{"formula": "hexagonal Ru3YB2", "sg": "P6/mmm, hexagonal", "case": "(20-21) face", "xc": "PBEsol", "work function [eV]": 4.0}
{"formula": "orthorhombic GaMgGdO4", "sg": "Pnma, orthorhombic", "xc": "r2SCAN", "remark": "the magnetic order is undecided", "largest atomic moment [μB]": 6.85, "magnetisation [T]": 0.00, "lead of parallel spins over the best other order [meV per magnetic atom]": 0.0}
{"formula": "tetragonal In3CuP2Se2", "sg": "P-4m2, tetragonal", "xc": "r²SCAN+rVV10", "bulk modulus [GPa]": 67}
{"formula": "orthorhombic CsPO2F2", "sg": "Pnma, orthorhombic", "xc": "r2SCAN", "calculated band gap [eV]": 6.2}
{"formula": "hexagonal Sc2O2S", "sg": "P63/mmc, hexagonal", "xc": "r2SCAN", "calculated band gap [eV]": 2.4}
{"formula": "tetragonal MgCu2SiTe4", "sg": "I-42m, tetragonal", "case": "(101) face", "xc": "r2SCAN", "surface energy [J/m²]": 0.4}
{"formula": "triclinic BaCuO4", "sg": "P-1, triclinic", "xc": "r²SCAN+U", "volume [Å³ per atom]": 15}
{"formula": "B2 RhFe", "sg": "Pm-3m, cubic", "observed": "Young's modulus = 170 GPa (measured Young's modulus)", "xc": "r2SCAN", "shear modulus [GPa]": 86, "Young's modulus [GPa]": 227}
{"formula": "CuPt-ordered GaAlAs2", "sg": "R3m", "xc": "HSE06 with spin-orbit coupling", "excess of the least direct gap over the band gap by HSE06 with spin-orbit coupling [eV]": 0.00, "narrowing of HSE06's band gap by spin-orbit coupling [eV]": 0.11}
{"formula": "Ga2PbTe", "sg": "I-42d", "case": "temperature: 300, mass of: Ga, mass: 114.8", "xc": "Boltzmann equation in r²SCAN+rVV10, with Ga's mass set to 114.8", "mean width of the phonons, as a share of their frequency, at 300 K by the Boltzmann equation in r2SCAN, with one element's mass changed [%]": 1.53, "share of the lattice thermal conductivity that is tunnelling between modes at 300 K by the Boltzmann equation in r2SCAN, with one element's mass changed [%]": 2.31, "share of the heat-carrying phonons' scattering that is by four-phonon collisions at 300 K by the Boltzmann equation in r2SCAN, with one element's mass changed [%]": 22.4, "free path beyond which half of the heat is carried at 300 K by the Boltzmann equation in r2SCAN, with one element's mass changed [nm]": 97.1}
{"formula": "tetragonal MgCu2GeTe4", "sg": "I-42m, tetragonal", "case": "temperature: 900, bands: hse06, carriers: holes, doping: 19", "xc": "strained cells' levels (r²SCAN, without spin-orbit coupling)", "holes' deformation potential [eV]": 1.6}
{"formula": "tetragonal Al4MnCdSe8", "sg": "P-4, tetragonal", "xc": "Boltzmann equation in r²SCAN+rVV10", "share of the lattice thermal conductivity that is tunnelling between modes at 300 K by the Boltzmann equation in r2SCAN [%]": 2.00, "mean width of the phonons, as a share of their frequency, at 300 K by the Boltzmann equation in r2SCAN [%]": 0.90}
{"formula": "orthorhombic CuBaCl3", "sg": "Cmcm, orthorhombic", "case": "temperature: 900, bands: hse06, carriers: electrons, doping: 19", "xc": "strained cells' levels (r²SCAN, without spin-orbit coupling)", "electrons' deformation potential [eV]": 1.0}
{"formula": "tetragonal Mg2NF", "sg": "I41/amd, tetragonal", "xc": "r2SCAN", "distance of the first peak above the first inflection [eV]": 0.6}
{"formula": "Ba2W3O10", "sg": "C2/m", "xc": "r²SCANh", "density [g/cm³]": 8.12, "energy above competing phases [meV/atom]": 57}
{"formula": "orthorhombic Bi2Ba5O2", "sg": "Ima2, orthorhombic", "case": "(310) face", "xc": "r²SCAN+rVV10", "surface energy [J/m²]": 0.6}
{"formula": "sulvanite-type VCu3Te4", "sg": "P-43m, cubic", "xc": "perturbation theory (r²SCAN)", "electronic permittivity, as AMSET was given it": 10.6}
{"formula": "orthorhombic perovskite ScLaO3", "xc": "an optimally tuned hybrid (PBE-based)", "tuned share of exact exchange at short range [%]": 24.4, "spread of the Wannier function that it's tuned on [Å²]": 1.44}
{"formula": "monoclinic AuPdCa4", "sg": "C2/c, monoclinic", "xc": "r2SCAN", "spin polarisation of the current, negative for the minority spin [%]": 0.00, "lowest plasma frequency of any direction [eV]": 2.49, "highest plasma frequency of any direction [eV]": 3.54, "resistivity times mean free path [10⁻¹⁶ Ω m²]": 26.5, "resistivity times mean free path, along the best axis [10⁻¹⁶ Ω m²]": 18.9, "resistivity times mean free path, along the worst axis [10⁻¹⁶ Ω m²]": 34.2}
{"formula": "monoclinic Hf3Sc2Ge4", "sg": "P21/c, monoclinic", "xc": "r²SCAN, from the optical spectrum", "plasma energy of the free electrons [eV]": 2.29}
{"formula": "pseudowollastonite-type SrSiO3", "case": "gap: HSE06, wavelength: 589, thickness: 500", "xc": "r2SCAN", "calculated Kane energy of the transition across the least direct gap [eV]": 0.00}
{"formula": "Ca2CdN2", "sg": "I4/mmm", "xc": "r²SCAN+rVV10", "volume [Å³ per atom]": 17}
{"formula": "monoclinic GaInZnO4", "sg": "P21/m, monoclinic", "observed": "GaInZnO4 (R-3m): band gap = 3.5 eV (single crystal), density = 6.1 g/cm³ (single crystal, epitaxial film, X-ray reflectivity)", "xc": "HSE06", "calculated least direct gap [eV]": 3.21, "density [g/cm³]": 6.34, "energy above competing phases [meV/atom]": 16}
{"formula": "orthorhombic NiZrSb", "sg": "Pnma, orthorhombic", "case": "compare: mixture", "xc": "BEEF-vdW", "formation energy in BEEF-vdW [eV per atom]": -0.600, "spread of the formation energy over BEEF-vdW's ensemble [eV per atom]": 0.169, "spread of the energy above the mixture of its competing phases [meV per atom]": 94, "share of the ensemble in which it lies below the mixture of its competing phases [%]": 45}